tetragonal TaVS₅ [I4mm], pressure: 4.5 GPa; DFT-PBEsol; change in cell volume: -8.460 %
rhombohedral LaBiFe₂O₆ [R3], ε_biax = -4.5% in the (112̄0) plane; PET-OMat-S+D3(BJ) (machine-learned potential); strain energy: 38.47 meV atom⁻¹; half-trace of the in-plane stress tensor (compression negative): -10.94 GPa
LaGa2 [P6/mmm]; DFT-PBEsol; mass density: 6.675 g/cm3; nearest-neighbor distance averaged over all atoms: 2.744 angstrom; length of lattice vector a: 4.273 angstrom; c-axis lattice parameter: 4.379 angstrom; ⟨d_NN⟩ (Ga site, 3-fold coordination): 2.467 angstrom [expt.: a = 4.329 Å (hexagonal)]
InGaSbCl [P3m1], at 1 GPa; rev-vdW-DF2; electronic density of states near the Fermi level (within about 0.2 eV): 0.310 states/eV per atom
trigonal ordered Ga₀.₅Al₀.₅As [P3m1], ε_biax = -0.8% in the (0001) plane; PBE+D3(BJ); strain energy: 1.608 meV atom⁻¹; half-trace of the in-plane stress tensor (compression negative): -1.353 GPa
tetragonal ordered W₀.₇₅Mo₀.₂₅O₃ [I4mm], ε_biax = +0.75% in the (100) plane; PET-OMat-S (machine-learned potential); strain energy: 2.253 meV atom⁻¹; half-trace of the in-plane stress tensor (compression negative): 3.267 GPa
alpha-PbO2-type SnO₂; HSEsol; computed minimum vertical band gap: 2.874 eV [expt.: SnO2 (Pbcn): band gap = 3.74 eV (film, optical transmission)]
hexagonal LaRu₃Si₂ [P6/mmm], ε_biax = -2.4% in the (0001) plane; DFT-PBE; computed band gap: 0.00 eV [expt.: unstrained LaRu3Si2 (phase not stated): band gap = 0 eV (a metal, no gap)]
monoclinic Co₂OTe [P2₁/m]; SevenNet-0 (machine-learned potential) (remark: doubtful; without LO-TO splitting); highest Γ-point phonon frequency: 338 cm⁻¹
HfSnSe₄, 2D sheet; vdW-DF2; electronic density of states near the Fermi level (within about 0.2 eV): 0.193 states/eV per atom
trigonal ordered MgSe₀.₂₅Te₀.₇₅ [P3m1]; SevenNet-l3i5 (machine-learned potential); cell volume per atom: 32.5 Å^3/atom
orthorhombic ordered Ta₀.₅Nb₀.₅N [Imm2], +3% biaxial strain parallel to (001), zero out-of-plane strain; HSE06@PBE; computed minimum vertical band gap: 1.032 eV